DFT results

MgCdCu2O4 [Pm, No. 6], Pm order with 62% unlike pairs
functional: DFT (PBEsol)
net magnetic moment μ: 0.20 μB/atom

YVO3 [Imma, No. 74], -2% uniaxial strain along [010]
functional: DFT (PBEsol)
net magnetic moment μ: 0.40 μB/atom

Sr2FeNbO6 [P4/mmm], on the lattice of Ba2FeNbO6
functional: DFT (PBEsol)
net magnetic moment μ: 0.42 μB/atom

NaY2FeO6 [R-3], +1.5% uniaxial strain along [0001]
functional: mBJ
net magnetic moment μ: 0.30 μB/atom

Sr2ZrRuO6 [I4/m, No. 87], +1% biaxial strain in the (001) plane
functional: DFT-LDA
net magnetic moment μ: 0.20 μB/atom

dimanganese antimonide [P4/nmm, No. 129], spins alternating (110) planes
functional: DFT (PBEsol)
net magnetic moment μ: 0.48 μB/atom
experimental value: Mn2Sb (P4/nmm): saturation moment per atom = 0.627 μB (0 K, absolute saturation)

La3FeAl2O9 [P4/mmm]
functional: PW91
remark: doubtful
net magnetic moment μ: 0.16 μB/atom

FePtPdNi [Pmm2, No. 25]
functional: DFT (PBE)
net magnetic moment μ: 1.12 μB/atom

Bi2RuScO6 [P4/mmm, No. 123], at 8 GPa
functional: DFT (PBE)
net magnetic moment μ: 0.11 μB/atom

EuCrSi3 [P63mc]
functional: PBE+U
net magnetic moment μ: 0.00 μB/atom

MnPtSn [P4_2/mmc, No. 131]
functional: revTPSS
net magnetic moment μ: 1.46 μB/atom
experimental value: MnPtSn (F-43m): saturation moment per atom = 1.17 μB (ground state)

HgMnTe2 [P-4m2, No. 115], +0.75% biaxial strain in the (001) plane
functional: DFT-LDA
net magnetic moment μ: 0.00 μB/atom

CoRhO3 [Cmcm, No. 63]
functional: PBE+U
net magnetic moment μ: 0.00 μB/atom

Co4HfZrNi4 [Cmmm]
functional: DFT (PBEsol)
net magnetic moment μ: 0.61 μB/atom

Fe2Au3Ni3 [Pmmm, No. 47]
functional: DFT-LDA
net magnetic moment μ: 0.98 μB/atom

NiCoIn [P6_3/mmc, No. 194], at 16 GPa
functional: DFT (PBE)
remark: doubtful
net magnetic moment μ: 0.07 μB/atom

Fe5Co3B4 [Cm, No. 8], -2.4% biaxial strain in the (010) plane
functional: DFT-LDA
remark: doubtful
net magnetic moment μ: 0.75 μB/atom

CoAgAl2 [P4/mmm], spins ferromagnetic
functional: DFT-LDA
net magnetic moment μ: 0.09 μB/atom

GdPtGe3 [Cmmm, No. 65]
functional: PBE+U
net magnetic moment μ: 0.00 μB/atom

LuScNiO4 [I4mm, No. 107]
functional: DFT (PBEsol)
net magnetic moment μ: 0.08 μB/atom

Ca2Mn2N [P4/mmm], +1% biaxial strain in the (001) plane, other dimensions held
functional: r2SCAN+rVV10
net magnetic moment μ: 0.00 μB/atom

MoZrTiS6, sheet
functional: r2SCAN meta-GGA
net magnetic moment μ: 0.22 μB/atom

Mn7SbO12 [Cm, No. 8]
functional: r2SCAN meta-GGA
net magnetic moment μ: 1.40 μB/atom

Co2In [P6_3/mmc, No. 194], at 16 GPa
functional: LAK
net magnetic moment μ: 1.06 μB/atom

WMoCo6 [P-6m2, No. 187]
functional: DFT (PBEsol)
net magnetic moment μ: 0.19 μB/atom

L12 Fe3Pt, -1% uniaxial strain along [001]
functional: DFT-LDA
net magnetic moment μ: 1.87 μB/atom
experimental value: unstrained Fe0.75Pt0.25 (alloy, Fm-3m): saturation moment per atom = 2.2 μB (magnetization)

VMoS4 [P-6m2, No. 187]
functional: DFT (PBE)
net magnetic moment μ: 0.12 μB/atom

CoIr2 [P-3m1, No. 164], +3% biaxial strain in the (0001) plane, other dimensions held
functional: DFT-LDA
net magnetic moment μ: 0.49 μB/atom

VSeTe, 2D slab, on the lattice of MoSeTe
functional: DFT (PBEsol)
remark: doubtful: the smearing may have much effect on the result
net magnetic moment μ: 0.28 μB/atom

Mn2Fe2CoNi3 [P4mm, No. 99]
functional: DFT (PBE)
remark: doubtful
net magnetic moment μ: 0.08 μB/atom

VCl2I2 [Cmmm, No. 65]
functional: r2SCAN+D3(BJ)
net magnetic moment μ: 0.20 μB/atom

AuCoIn [P6_3/mmc, No. 194]
functional: DFT-LDA
net magnetic moment μ: 0.12 μB/atom